First-principles data

[PBEsol] W2Mo2NbCrC6 [Cm], -1.2% biaxial strain in the (001) plane: atomic volume = 9.9 Å³/atom
[SG4] La7YO12 [Pm], +1.6% biaxial strain in the (001) plane, other dimensions held: theoretical lowest direct band-gap energy E_dir = 2.765 eV
[PBEsol] VSnS3Se [Ima2], +2% biaxial strain in the (001) plane, other dimensions held: mean NN distance = 2.405 Å, minimum first-shell distance around Se = 2.537 Å, longest Se bond length in the first coordination shell = 2.932 Å
[HSE06] LuAl2 [P6/mmm]: density of electronic states g(E) within roughly 0.2 eV on either side of the Fermi level = 0.302 states/eV per atom, average vF = 7.830 10⁵ m/s
[PBEsol] RuNi3Cu3Al [R3m]: formation energy from the elements = 0.00 eV per atom
[HSE06] TiNbCo5Pt [Pmm2]: density of electronic states g(E) within roughly 0.2 eV on either side of the Fermi level = 0.364 states/eV per atom
[r2SCAN] Cd2Hg3ZnS6 [P3m1]: electron band mass = 0.09 m_e
[LDA] Mg2Cd4Se4TeS [Cm], on the lattice of Mg2Zn4Se4TeS (remark: doubtful: a control may not isolate what it is meant to, or may not be quite as described): theoretical electronic band gap = 1.11 eV
[r2SCAN] post-perovskite MgGeO3 [Cmcm]: atomic volume = 9.1 Å³/atom; vs expt.: MgGeO3 (C2/c): volume 10.88 Å³/atom (293 K, diffraction)
[PET-OMat-S+D3(BJ) (machine-learned potential)] gray As [R-3m], -1.2% biaxial strain in the (0001) plane: lowest zone-center optical phonon frequency (negative if imaginary) = 177.0 1/cm
[LDA] C8H9NOS [P-1], at 4.5 GPa (remark: doubtful): electron band mass = 2.76 m_e
[r2SCAN] MgV2O5 [Cmcm]: atomic volume = 11.0 Å³/atom